Computed values

With PBEsol, we obtain for yttrium lutetium ruthenium carbide (YLuRu₆C₄) (P6/mmm) (+1.5% isotropic strain within the (0001) plane) a V/N of 12.4 Å³/atom.
With PBE, we obtain for hcp Co (P63/mmc) an electronic density of states near the Fermi level (within about 0.2 eV) of 0.899 states/eV per atom, a spin polarization near the Fermi level of -65.72 %, a Hill-averaged shear modulus GH of 105.0 GPa, a Hill-averaged Young's modulus of 270.9 GPa, a C11 of 360.7 GPa and a C12 of 170.6 GPa. Experimentally, it has a shear modulus of 74.82 GPa (polycrystal, 298 K), a Young's modulus of 207 GPa (hcp), a C11 of 307 GPa (hcp) and a C12 of 165 GPa (single crystal, 298 K).
Calculations on monoclinic hafnium oxide (P2₁/c) (-3% axial strain in the [001] direction) with PET-MAD-S 1.6 (machine-learned potential) yield a strain energy Es of 6.721 meV/atom and a uniaxial normal stress (compression negative) of -5.669 GPa.
Calculations on indium germanide (InGe) (I4̄m2) with PBE yield an electronic density of states near the Fermi level (within about 0.2 eV) of 0.486 states/eV per atom and a Fermi velocity averaged over the Fermi surface of 10.61 10⁵ m/s.
Calculations on KNa3Mn4F12 (Pm) with PBE+U yield a V/N of 13.8 Å³/atom.
Calculations on Cu2InGaO4 (P-3m1) (+1% biaxial strain in the (10-10) plane) with PBE yield a theoretical electronic band gap of 0.25 eV.
Calculations on Ru₂NiCu intermetallic (R3m) with LDA (remark: doubtful: it includes the strain energy of another functional's geometry) yield a formation energy per atom of 0.17 eV atom⁻¹.
Calculations on anatase-type zirconia (I4₁/amd) with r2SCAN yield a formation energy per atom of -3.76 eV atom⁻¹. When ZrO2 (baddeleyite, P21/c) is measured, the formation enthalpy is -1100.6 kJ/mol.
With PBEsol, we obtain for ZrCr2N3 (P-3m1) a formation energy per atom of -0.96 eV atom⁻¹.
Calculations on MoO₃ (molybdenum trioxide) (Ama2) (in the unit cell of CrO₃) with LDA yield a theoretical smallest direct gap of 2.716 eV. Experimentally, MoO3 (orthorhombic alpha-MoO3, Pnma) has a smallest direct gap of 3.2 eV (nanostructure, diffuse reflectance spectroscopy).
Calculations on cubic perovskite lead titanate with optB88-vdW yield a direction-averaged hole mass mh (harmonic mean) of 0.454 m0.
With rSCAN, we obtain for Be3 O3 Se1 Zn1 (Pm) a theoretical smallest direct gap of 0.812 eV.
With PBEsol, we obtain for Cd4CuGaO6 (P2/m) a V/N of 12.1 Å³/atom.
Calculations on face-centered cubic titanium with WC yield a V/N of 16.7 Å³/atom. In the lab, Ti (P63/mmc) shows a volume of 17.66 Å³/atom (diffraction).
With PBEsol, we obtain for HfTiO4 (C2/m) (+3% uniaxial strain along [010]) a lattice constant a of 10.60 Å, a b-axis length of 3.994 Å, a c of 7.717 Å, a density of 6.342 g/cc, an average nearest-neighbor distance of 1.965 Å and a minimum distance from Hf to its nearest neighbors of 2.043 Å. Experimentally, unstrained HfTiO4 (Pbcn) has a density of 7.21 g/cm³.
Calculations on Ti₃Zn intermetallic (Pmm2) with PBEsol yield a formation energy per atom of -0.04 eV atom⁻¹.
Calculations on indium gallium oxide (InGaO₃) (Pnma) with PET-OMat-S (machine-learned potential) yield a V/N of 11.0 Å³/atom. As measured, InGaO3 (P63/mmc) has a volume of 11.42 Å³/atom (diffraction).
Calculations on CdZnS2 (P-4m2) with PBEsol yield a V/N of 21.8 Å³/atom.
With r2SCAN, we obtain for cobalt platinum nickel silicide (CoPt₂NiSi₄) (Pm) (-3% biaxial strain parallel to (010), zero out-of-plane strain) (remark: doubtful: the average over energy may be far from the value at the Fermi level itself, and can even change the other way) an electronic density of states near the Fermi level (within about 0.2 eV) of 0.253 states/eV per atom.
With SevenNet-0 (machine-learned potential), we obtain for tantalum vanadium carbide (TaVC₂) (P4/mmm) a lowest optical phonon frequency at Γ (imaginary shown as negative) of 125.8 cm⁻¹.
With PBEsol, we obtain for Cd5 S5 Se1 Zn1 (P2) an effective mass of electrons of 0.11 m0.
With GW (G0W0 from PBE), we obtain for ordered MoSe₀.₅Te₁.₅ (P3m1) (remark: doubtful) a theoretical electronic band gap of 0.96 eV.
Calculations on NaCr2O4 (Imma) with MS2 (remark: not the ground state; doubtful: it includes the strain energy of another functional's geometry) yield a formation energy per atom of -2.11 eV atom⁻¹.
With PBE, we obtain for a nanosheet of PbCl₂ (lead chloride) (uniaxial Δa/a0 = +1% at fixed transverse dimensions, with a the shortest lattice vector) a strain energy Es of 0.304 meV/atom and a uniaxial stress as force per unit width (positive for tension) of 0.173 N/m.